Calculations on P1 Ru1 V1 (F-43m, no. 216) with r2SCAN meta-GGA yield a hole mass (harmonic mean over directions) of 0.710 m_e.
With r2SCAN+rVV10, we obtain for Ga1 Se3 Sn1 (P-31m, no. 162) (remark: doubtful: it includes the strain energy of another functional's geometry) a formation energy of -0.4 eV/atom.
Calculations on Ag1 I2 K2 O1 Rb1 (I4mm, no. 107) with r2SCAN meta-GGA yield a density of 3.721 g/cm³, a mean distance to the nearest neighbour of 2.631 Å, a lattice constant a of 5.557 Å, a lattice constant c of 15.65 Å and a mean distance from the Ag site to its first shell of neighbours of 2.068 Å.
Calculations on As2 In5 P2 Sb1 (Cm, no. 8) (uniaxial strain ∥ [100]: +0.8%) with DFT (PBEsol) yield a lowest optical phonon at the zone centre (negative if imaginary) of 38.77 cm⁻¹.
Calculations on half-Heusler MgPtSb (F-43m, no. 216) with DFT (PBEsol) yield a volume of 21 Å³/atom.
With optB88-vdW, we obtain for Ag4Pd4Ge (I4/mmm) a density of states within about 0.2 eV of the Fermi level of 0.397 states/eV per atom.
Calculations on Ga4P2AsSb (P3m1) with DFT (PBEsol) yield a formation energy of -0.2 eV/atom.
Calculations on Mg1 Sn8 (I4/mmm, no. 139) with DFT (PBEsol) (remark: without LO-TO splitting) yield a highest zone-center phonon of 162 cm-1.
Calculations on Cs2 Na1 Se1 Ta1 Te3 (Cm, no. 8) with DFT (PBEsol) yield a static dielectric constant of 8.
With r2SCAN meta-GGA, we obtain for monoclinic gallium sesquisulfide (under an applied pressure of 4 GPa) a lattice constant a of 10.86 Å, a lattice constant b of 6.264 Å, a lattice constant c of 6.919 Å, a density of 3.881 g/cm³ and a change in volume of -8.239 %. When Ga2S3 (Cc) is measured, a = 11.121, b = 6.409, c = 7.012 Å (powder, synchrotron X-ray diffraction, on the paper's own axes). When Ga2S3 (Cc) at ambient pressure is measured, the density is 3.75 g/cm³.
Calculations on Ag1 B1 O4 Sn1 (I-4, no. 82) with MACE-MPA-0 (machine-learned potential) yield a lowest optical phonon at the zone centre (negative if imaginary) of 50.45 cm⁻¹.
With DFT (PBEsol), we obtain for Pd3 Sn1 (Pmmn, no. 59) a volume of 16 Å³/atom. Measurements on Pd3 Sn1 (Pm-3m) find a volume of 15.71 Å³/atom (diffraction).